{"formula": "orthorhombic Rb4Li2BiSb (rubidium lithium bismuth antimonide)", "sg": "#38", "xc": "HSEsol", "calculated bandgap [eV]": 1.08}
{"formula": "CaPdAg4", "sg": "F-43m", "xc": "optB86b-vdW", "calculated bandgap [eV]": 0.00}
{"formula": "trigonal InGa2Al3N6 (indium gallium aluminum nitride)", "sg": "#156", "xc": "hybrid DFT (HSE06)", "calculated bandgap [eV]": 2.59}
{"formula": "tetragonal CaSnTe2 (calcium tin telluride)", "sg": "#123", "xc": "DFT-LDA", "calculated bandgap [eV]": 0.17}
{"formula": "PdPtTe2O6", "sg": "P-1", "xc": "rVV10", "calculated bandgap [eV]": 0.66}
{"formula": "trigonal intermetallic WTaAl10", "sg": "#149", "xc": "hybrid DFT (HSE06)", "calculated bandgap [eV]": 0.00}
{"formula": "tetragonal MgBeGe2P4", "sg": "#82", "case": "+2% biaxial (110) strain at constant perpendicular cell length", "xc": "PBEsol+D3(BJ)", "calculated bandgap [eV]": 0.94}
{"formula": "orthorhombic Li2MgCdBiSb", "sg": "#25", "xc": "hybrid DFT (HSE06)", "calculated bandgap [eV]": 0.93}
{"formula": "Mg2Si", "sg": "Fm-3m", "xc": "mBEEF", "calculated bandgap [eV]": 0.70, "observed": "band gap 0.77 eV (extrapolated to 0 K)"}
{"formula": "ZrTiMoPd", "sg": "F-43m", "case": "on the lattice of ZrTiMoCu", "xc": "hybrid DFT (HSE06)", "calculated bandgap [eV]": 0.00}
{"formula": "rhombohedral VTaC2 (vanadium tantalum carbide)", "sg": "#166", "xc": "hybrid DFT (HSE06)", "calculated bandgap [eV]": 0.00}
{"formula": "TaMo6", "sg": "R-3m", "xc": "r²SCAN+SOC", "calculated bandgap [eV]": 0.00}